First-principles data

Task: estimate the DFT-PBEsol result for Pb3Zn2HgTe6 [No. 12].
Answer: density ρ 8.349 g/cc, mean distance to the closest neighbouring atom 2.928 Å, a 18.86 Å, cell length b 4.303 Å, c-axis lattice parameter 8.670 Å and lattice angle β of the conventional cell 103.6 deg

Task: estimate the DFT-HSE06 result for SrCaAu2Ga2 [No. 164] (+0.75% uniaxial strain along [1-100]).
Answer: V/N 23.5 Å³ per atom

Q: What does DFT-PBEsol give for HfZrCu [P4/nmm]?
A: The V/N is 18.4 Å³ per atom.

Q: What does DFT-r2SCAN give for SrMgMnPt2 [I-4m2] (remark: not the ground state)?
A: The V/N is 21.0 Å³ per atom.

Q: What does DFT-PBEsol give for Ni2In3 [No. 164]?
A: The V/N is 17.3 Å³ per atom.
Experimentally, it has a volume of 17.65 Å³/atom (diffraction).

Q: What does DFT-HSE06 give for ordered In0.5Ga0.5As [No. 31]?
A: The computed electronic band gap is 0.65 eV.
Experimentally, In0.5Ga0.5As (alloy, F-43m) has a band gap of 0.81 eV.

Task: estimate the DFT-r2SCAN result for CdZn3S3Se [No. 160].
Answer: conduction-band effective mass 0.17 m0

Q: What does DFT-HSE06 give for ordered In0.125Al0.875N [No. 156]?
A: The computed direct band gap is 2.614 eV.